Simulation summary

Task: estimate the r2SCAN meta-GGA result for SnPbSi2CGe3 (Cm).
Answer: atomic volume 22.1 Å³/atom

Task: estimate the r2SCAN-L result for Co2AgSn4 (R-3m).
Answer: atomic volume 19.9 Å³/atom

Q: What does HSE06 hybrid DFT give for Zr3Ir6Fe2Co (C2/m) (remark: doubtful: the cell isn't fully relaxed)?
A: The atomic volume is 15.4 Å³/atom.

Task: estimate the rev-vdW-DF2 result for tetragonal platinum(II) sulfide (-1% uniaxial strain along [100]).
Answer: atomic volume 18.8 Å³/atom
Experimentally, unstrained PtS (P42/mmc) has a volume of 18.36 Å³/atom (diffraction).

Q: What does MACE-MPA-0 (machine-learned potential) give for Li5AgCu4 (Cmmm)?
A: The atomic volume is 14.3 Å³/atom.

Q: What does r2SCAN+D3(BJ) give for HfSn3O8 (Pmmm)?
A: The atomic volume is 12.1 Å³/atom.

Q: What does PET-OMat-S (machine-learned potential) give for RhAg2Zn4 (I4/mmm)?
A: The atomic volume is 16.6 Å³/atom.

Q: What does HSE03+SOC give for K5AuO2S (P4/mmm)?
A: The atomic volume is 27.8 Å³/atom.

Q: What does revTPSS give for ZrRuTe (F-43m) (+2.4% uniaxial strain along [111])?
A: The atomic volume is 20.6 Å³/atom.

Q: What does MACE-MPA-0 (machine-learned potential) give for Zr4FeNi (I422)?
A: The atomic volume is 18.6 Å³/atom.

Q: What does r2SCAN meta-GGA give for Pt3Cu (P63/mmc)?
A: The atomic volume is 14.5 Å³/atom.

Task: estimate the rVV10 result for VF2Cl2 (P2/c) (at 4.5 GPa).
Answer: atomic volume 16.1 Å³/atom